compound	space group	measured	functional	volume [Å³/atom]
SiSe2	C2/c	SiSe2 (Ibam): volume 28.25 Å³/atom (diffraction)	r2SCAN+D3(BJ)	28.0